SnO$_2$ (tin dioxide) [Cm] / HSE / calculated bandgap: 2.06 eV [measured: SnO2 (P42/mnm): band gap 3.3 eV (powder, diffuse-reflectance absorption edge)]
K$_2$HfF$_6$ (potassium hexafluorohafnate) [P4/mnc] / HSE / calculated bandgap: 9.37 eV
LiBe$_3$AlO$_5$ [R3m] / HSE / calculated bandgap: 9.13 eV
LaAuTe [Pnma] / HSE / calculated bandgap: 0.19 eV
AgAlCl$_4$ (silver tetrachloroaluminate) [I$\bar{4}$] / DD-r2SCANH with spin-orbit coupling / calculated bandgap: 7.10 eV
RbCu$_2$Br$_3$ [Cmcm] / HSE / calculated bandgap: 3.41 eV
Mg(SO$_3$F)$_2$·4H$_2$O [C2/m] / DD-r2SCANH / calculated bandgap: 10.68 eV
Ti2CN [P4/mmm] / r²SCAN / calculated bandgap: 0.00 eV
Na$_5$WO$_4$N [Cmc2$_1$] / r2SCAN+rVV10 / calculated bandgap: 3.71 eV
Li$_2$CaSnS$_4$ [I$\bar{4}$2m] / HSE / calculated bandgap: 3.49 eV
BaMnSi [P4mm] / r²SCAN / calculated bandgap: 0.00 eV
CsAcMgTe$_3$ [Cmcm] / HSE / calculated bandgap: 2.80 eV